| Compound | Space group | Functional | Optical refractive index | Refractive index anisotropy (Δn) | expt. |
|---|---|---|---|---|---|
| LiAl(CN2)2 | C2/c | r²SCAN, of the electrons alone, at long wavelengths | 1.861 | 0.542 | - |
| NaPZn | P63/mmc | r²SCAN, of the electrons alone | 2.810 | 0.627 | - |
| CdGeMgSe4 | Pnma | r²SCAN, of the electrons alone, at long wavelengths | 2.586 | 0.203 | - |
| AlF6In2Li | Fm-3m | r²SCAN, of the electrons alone, at long wavelengths | 1.850 | 0.000 | - |
| BiKO2 | C2/c | r²SCAN, of the electrons alone, at long wavelengths | 1.990 | 0.311 | - |
| Na2Nb2O21P6 | P63/m | r²SCAN, of the electrons alone, at long wavelengths | 1.689 | 0.058 | - |
| sodium tetrafluoroaurate | P4/mcc | r²SCAN, of the electrons alone, at long wavelengths | 1.594 | 0.094 | - |
| sodium zinc fluoride | R3c | r²SCAN, of the electrons alone, at long wavelengths | 1.470 | 0.000 | NaZnF3 (Pnma): refractive index 1.44 (powder, at 589 nm, grain immersion in white light) |
| MgO3Pt | R3c | r²SCAN, of the electrons alone | 2.856 | 0.133 | - |
| ClLiMgS | Pmn21 | r²SCAN, of the electrons alone, at long wavelengths | 1.741 | 0.057 | - |
| Ag3CuS2 | I41/amd | r²SCAN, of the electrons alone, at long wavelengths | 3.140 | 0.010 | - |
| BaO3Sb | P-1 | r²SCAN, of the electrons alone, at long wavelengths | 2.273 | 0.089 | - |